DFT results

## SnCdZn3SiO8 (R3m, #160)
DFT (PBEsol) results
remark: doubtful
harmonic average of the effective mass of holes over crystal directions: 2.110 m_0

## GeTi3O8 (P312), -3% uniaxial strain along [0001]
r2SCAN meta-GGA results
remark: doubtful
harmonic average of the effective mass of holes over crystal directions: 2.628 m_0

## CoMnB2 (Pmn2_1, #31)
DFT-LDA results
net magnetic moment μ: 0.46 μ_B/atom
lab value: Co0.5Mn0.5B (alloy, Pnma): saturation moment per atom 0.4245 μB (VSM)

## HfAl2PbO6 (I-42m, #121)
mBJ results
calculated smallest valence-to-conduction band gap at the same k-point: 4.327 eV

## Cu6SnSi (Pmm2), +1.2% uniaxial strain along [010]
AM05 results
electronic DOS in a window of about ±0.2 eV centered on the Fermi energy: 0.237 states/eV per atom
elastic strain energy: 0.544 meV per atom
uniaxial normal stress (compression negative): 1.173 GPa

## tetragonal PbTiO3 (P4mm)
SevenNet-0 (machine-learned potential) results
volume per atom: 14.3 Å³ per atom
lab value: volume 12.66 Å³/atom (90 K, diffraction)

## Pb3GeSSe2Te, nanosheet, +1.5% uniaxial strain along the shortest lattice vector
DFT (PBEsol) results
calculated energy band gap: 0.90 eV

## Ba2V3O9 (P21)
r2SCAN meta-GGA results
highest spin moment of any atom: 0.990 Bohr magnetons

## orthorhombic CrVO4 (Cmcm), -1% uniaxial strain along [001]
SCAN results
net magnetic moment μ: 0.50 μ_B/atom

## AlGaAsSb (P3m1, #156), +2% isotropic strain within the (0001) plane
DFT (PBEsol) results
elastic strain energy: 8.422 meV per atom
avg. in-plane stress (+ = tension): 2.611 GPa

## InSnScC2 (P-4m2, #115)
DFT (PBE) results
ρ: 4.806 g/cm^3
average nearest-neighbor distance ⟨dNN⟩: 2.426 Å
lattice parameter a: 4.126 Å
mean Sn-site bond distance (CN = 4): 2.309 Å

## NiAs-type MoN (P63/mmc), -3% uniaxial strain along [1-100]
DFT (PBE) results
lattice parameter a: 2.800 Å
length of lattice vector c: 5.724 Å
ρ: 9.217 g/cm^3
average nearest-neighbor distance ⟨dNN⟩: 2.165 Å
minimum first-shell coordination distance d_min of Mo: 2.165 Å
maximum first-shell bond length around molybdenum: 2.174 Å
lab value: unstrained MoN (hexagonal): density 9.2 g/cm³ (298 K)

## LuYCl6, nanosheet, under an in-plane biaxial strain of +0.75%
HSE06@PBE results
calculated energy band gap: 6.87 eV

## Al2Ga4P3As3 (P3m1, #156)
PET-OMat-S+D3(BJ) (machine-learned potential) results
volume per atom: 21.5 Å³ per atom

## bct Sn (I4/mmm)
DFT (PBE) results
θD^el: 112.4 K
lab value: Sn (phase not stated): Debye temperature 195 K (calorimetric, low-temperature limit)

## GeBi2Sb2Te7 (P3m1, #156)
r2SCAN meta-GGA results
harmonic average of the effective mass of holes over crystal directions: 0.056 m_0